Experiment gives BP (F-43m) a volume of 11.68 Å³/atom (diffraction). Calculations on cubic BP with MS2 yield a volume of 11.6 Å³ per atom.

When ScAg (Pm-3m) is measured, the volume is 19.86 Å³/atom (diffraction). Calculations on B2 ScAg (No. 221) with optB86b-vdW yield a volume of 19.6 Å³ per atom.

With PET-OMAD-S (machine-learned potential), we obtain for N1 Sc2 Se1 (No. 123) (remark: doubtful: the cell and its end members may not have kept one structure) an energy of mixing from ScSe and ScN in the Fm-3m structure of 500.5 meV/atom.

With PBEsol, we obtain for WMoN2 (P-6m2) a density of 12.78 g/cm³, a mean distance to the nearest neighbour of 2.161 Å, a lattice constant a of 2.846 Å, a lattice constant c of 5.701 Å and a mean distance from the W site to its 6 nearest neighbours of 2.146 Å.

With PBEsol, we obtain for ScInN2 (P4/mmm) (remark: doubtful) a static dielectric constant of 62.6.

With PBE, we obtain for Mg1 Te2 Zn1 (No. 115) a volume of 31.8 Å³ per atom.

With B3LYP, we obtain for Si5 Sn1 (No. 119) (-3% isotropic strain within the (001) plane) a theoretical band gap of 1.30 eV.

In the lab, SnS (Pnma) shows a formation enthalpy of -100 kJ/mol (298 K). Calculations on rock-salt SnS (Fm-3m) with r²SCAN yield a formation energy of -0.40 eV per atom.